Within r2SCAN, lanthanum nickel aluminum silicide (La2Ni4AlSi3) (No. 115) is found to have an E_f of -0.75 eV per atom.

the Zr-Ir-Co compound ZrIrCo (No. 74) was studied in r2SCAN, where its longest Co bond length in the first coordination shell equals 2.515 Å.

gallium aluminum arsenide (Ga4AlAs5) (No. 82) was studied in SCAN, where its average volume per atom equals 22.8 Å^3/atom.

nickel aluminum phosphide (Ni12AlP3) (No. 123) (+1.6% (100) biaxial strain) was studied in vdW-DF3-opt2, where its density of states within about 0.4 eV of the Fermi energy equals 0.761 states/eV per atom.

Ti4FeAl5 (P4/mmm) was studied in HSE06, where its density of states within about 0.2 eV of the Fermi energy equals 0.358 states/eV per atom.

the V-Ni-Al compound VNi2Al (No. 123) (-2% (001) biaxial strain) was studied in r2SCAN, where its lattice constant a equals 2.597 Å, its c-axis length equals 6.857 Å, its density equals 7.014 g/cm^3, its nearest-neighbor distance averaged over all atoms equals 2.489 Å, its smallest first-neighbour distance of aluminum equals 2.466 Å and its longest Al bond length in the first coordination shell equals 2.597 Å.

Within HSE06, orthorhombic In2W3O12 is found to have an average volume per atom of 19.1 Å^3/atom. Measurements on it find a volume of 18.38 Å³/atom (diffraction).

PbGe2S3 (P21/m) was studied in PET-OMat-S (machine-learned potential) (remark: doubtful: it relaxed to a cell whose proportions differ from the given one's by over 8%), where its average volume per atom equals 25.3 Å^3/atom.

Within HSE06+BSE, Cu2BiSbS2F4 (Amm2) is found to have a reflectivity at 589 nm of 19.66 % and a RI at 589 nm of 2.593.

Within LDA, CH7Al3O (No. 2) (in the unit cell of CH7Ga3O) is found to have a direction-averaged hole mass mh (harmonic mean) of 0.962 m₀.

C12Cl8N4O2 (No. 12) was studied in HSE06+D3(BJ), where its average volume per atom equals 16.1 Å^3/atom.

Within vdW-DF2, CSe2 (No. 64) (at a pressure of 3 GPa) (remark: doubtful: it includes the strain energy of another functional's geometry) is found to have an enthalpy relative to the P42/mnm phase of -41.17 meV atom⁻¹.

the V-Au compound VAu4 (No. 12) (+3% (100) biaxial strain) was studied in rev-vdW-DF2, where its calculated band gap equals 0.00 eV.

Within r2SCAN+D3(BJ), C2HCl5 (No. 62) (at a pressure of 1.5 GPa) is found to have a lattice constant a of 10.10 Å, a unit-cell parameter b of 10.16 Å, a c-axis length of 5.936 Å, a density of 2.207 g/cm^3 and a nearest-neighbor distance averaged over all atoms of 1.568 Å.

zinc lutetium aluminum selenide (ZnLuAlSe4) (No. 82) (at a pressure of 1 GPa) was studied in r2SCAN, where its strong-absorption onset (α = 10 μm⁻¹) equals 3.260 eV, its reflectivity at 589 nm equals 24.47 %, its RI at 589 nm equals 2.958, its extinction coefficient at 589 nm equals 0.000, its RI at 193 nm equals 1.989 and its extinction coefficient at 193 nm equals 2.178.

Within PBE0@PBE, willemite-II Si3N4 (+1% (001) biaxial strain) is found to have a calculated minimum direct band gap of 6.372 eV. Measurements on unstrained Si3N4 (cubic spinel, Fd-3m) find a band gap of 4.8 eV (powder, soft X-ray absorption and emission spectroscopy).

O (No. 166) (at a pressure of 1.5 GPa) was studied in LC-ωPBE, where its calculated band gap equals 9.59 eV.

HgInGa4Se8 (P-42m) (+0.5% biaxial strain in the (001) plane) was studied in HSE06, where its density of states within about 0.4 eV of the Fermi energy equals 0.227 states/eV per atom.

Within PET-OMAD-S (machine-learned potential), platinum silicide (Pt7Si) (No. 225) is found to have an average volume per atom of 14.7 Å^3/atom.

Within SG4, potassium hafnium copper sulfide (K2HfCu2S4) (No. 12) (remark: doubtful: the gap is so narrow that the bands may be crossed or inverted) is found to have a calculated minimum direct band gap of 0.140 eV.

tungsten molybdenum nitride (W5MoN6) (No. 156) was studied in PBEsol, where its average volume per atom equals 11.5 Å^3/atom.

W2TiS2Se4 (No. 156) (-3.6% uniaxial deformation along [11-20]) was studied in HSE12, where its density of states within about 0.2 eV of the Fermi energy equals 0.066 states/eV per atom.

Within PBEsol, K2TeBr6 (No. 87) is found to have an average volume per atom of 33.0 Å^3/atom. Experimentally, K2TeBr6 (Fm-3m) has a volume of 34.47 Å³/atom (diffraction).

the Sc-Pt compound ScPt7 (No. 225) was studied in PET-OMAD-S (machine-learned potential), where its polycrystalline shear modulus in the Voigt-Reuss-Hill approximation equals 79.24 GPa, its VRH Young's modulus equals 214.5 GPa, its stiffness matrix element C11 equals 314.5 GPa, its stiffness matrix element C12 equals 208.4 GPa, its stiffness matrix element C44 equals 103.7 GPa and its Hill-averaged Poisson ratio equals 0.353.

Within HSE06, Hg4GeSTe4 (No. 107) (remark: doubtful: it includes the strain energy of another functional's geometry) is found to have an E_f of -0.08 eV per atom.

hafnium aluminum fluoride (HfAl2F8) (No. 12) was studied in HSE06, where its calculated band gap equals 3.87 eV.

the Ag-Pt-Ni compound Ag5Pt4Ni (No. 47) (in the unit cell of Co5Pt4Ni) was studied in LDA, where its calculated band gap equals 0.00 eV.

Within PBEsol, PbFe2ZrO6 (R32) (on the lattice of PbAl2ZrO6) is found to have a density of states within about 0.2 eV of the Fermi energy of 0.453 states/eV per atom, a spin polarisation of the electronic states near the Fermi level of -74.62 % and a maximum local spin moment of 2.325 μ_B.

Within r2SCAN, ZrGeO4 (No. 115) (remark: doubtful) is found to have an E_f of -2.54 eV per atom.

SiBr3 (R-3) was studied in vdW-DF2 (remark: doubtful), where its CBM effective mass equals 1.12 m₀.

Within PET-MAD-S 1.6+D3(BJ) (machine-learned potential), SrPbF6 (R-3) is found to have a bulk modulus of 51 GPa.

Within PET-OMat-S (machine-learned potential), the Mn-Co-Ga compound MnCo3Ga4 (No. 123) is found to have an average volume per atom of 12.3 Å^3/atom.